Computed values

| Crystal | Space group | Case | Theory | Remark | Result | measured |
|---|---|---|---|---|---|---|
| Ti$_{2}$CGe MAX phase | No. 194 | - | r2SCAN | doubtful: it includes the strain energy of another functional's geometry | formation enthalpy -0.91 eV atom⁻¹ | - |
| Nb$_{2}$SrBaO$_{6}$ | No. 123 | - | r2SCAN | - | lattice constant a 5.752 Å; unit-cell parameter c 4.072 Å; ρ 6.247 g/cc; mean nearest-neighbor separation 2.201 Å; minimum first-shell distance around Nb 2.034 Å; maximum first-shell bond length around niobium 2.036 Å | - |
| orthorhombic V$_{2}$O$_{5}$ | No. 59 | - | PET-OMat-S (machine-learned potential) | doubtful: it relaxed to a cell whose proportions differ from the given one's by over 8% | volume 14.2 Å³ per atom | volume 12.80 Å³/atom (292 K, diffraction) |
| BaCaTi2O6 | Fm-3m | - | PET-OMAD-S (machine-learned potential) | - | volume 12.0 Å³ per atom | - |
| HfWTi2O8 | Cm | - | LAK | - | density of states N(E) averaged over approximately E$_{F}$ ± 0.4 eV 0.313 states/eV per atom | - |
| ordered Ge$_{0.5}$Si$_{0.5}$O$_{2}$ | No. 82 | - | PW91 | doubtful | hole eff. mass (directional harmonic avg.) 5.825 m_e | - |
| Pt$_{2}$SnLa | No. 123 | - | r2SCAN | doubtful | average band velocity magnitude at E$_{F}$ 6.729 10⁵ m/s | - |
| In3GaSe3S | P3m1 | -1.5% biaxial strain in the (0001) plane | SevenNet-l3i5+D3(BJ) (machine-learned potential) | - | volume 27.0 Å³ per atom | - |